{"compound": "rhombohedral KNbO₃", "space_group": "#160", "system": "(11-20) in-plane biaxial strain of -3%", "method": "LDA", "volume [Å³ per atom]": 12.0, "expt.": "unstrained KNbO3 (P4mm): volume 12.98 Å³/atom (diffraction)"}
{"compound": "Cu-Al-Ga compound Cu₄AlGa", "space_group": "#47", "method": "r²SCAN", "volume [Å³ per atom]": 12.4}
{"compound": "magnesium gold fluoride MgAu₂F₁₂", "space_group": "#115", "system": "at p = 2 GPa", "method": "LDA", "volume [Å³ per atom]": 13.3}
{"compound": "FeB", "space_group": "P-6m2", "system": "+0.75% uniaxial strain along [1-100]", "method": "PBEsol", "volume [Å³ per atom]": 8.0, "expt.": "unstrained FeB (Pnma): volume 8.23 Å³/atom (300 K, diffraction)"}
{"compound": "Ag2 Hg1 S4 Si1", "space_group": "#31", "system": "(001) in-plane biaxial strain of -4.5%", "method": "PBEsol", "volume [Å³ per atom]": 20.7}
{"compound": "Al1 Cu1 Si1 Te4", "space_group": "#82", "system": "(001) in-plane biaxial strain of -1%", "method": "PET-OMAD-S (machine-learned potential)", "volume [Å³ per atom]": 28.3}
{"compound": "tin carbide Sn₇C₃", "space_group": "#8", "method": "PBEsol", "volume [Å³ per atom]": 23.6}
{"compound": "C₁₂H₁₀Cl₂ZnN₂O₄", "space_group": "#2", "system": "+1.5% strain applied along the [100] axis", "method": "r2SCAN+D3(BJ)", "volume [Å³ per atom]": 10.4}
{"compound": "Nb-Ru-Zn compound NbRu₂Zn", "space_group": "#225", "method": "LDA", "volume [Å³ per atom]": 14.0}
{"compound": "Al2 In5 N3 P4", "space_group": "#160", "method": "PBEsol", "volume [Å³ per atom]": 19.5}
{"compound": "SnTe2", "space_group": "P63mc", "method": "rev-vdW-DF2", "volume [Å³ per atom]": 31.4}
{"compound": "Ta-Ti-Ru compound TaTiRu₂", "space_group": "#51", "system": "(010) in-plane biaxial strain of +1%", "method": "PET-MAD-S 1.6 (machine-learned potential)", "volume [Å³ per atom]": 15.6}